Calculated properties

formula  symmetry  method  atomic volume [Å^3/atom]  measured
LaPdGe  P4/nmm  DFT-r2SCAN  23.0  -
alpha-GeTe  R3m, #160  DFT-r2SCAN  27.9  GeTe (Fm-3m): volume 27.27 Å³/atom (diffraction)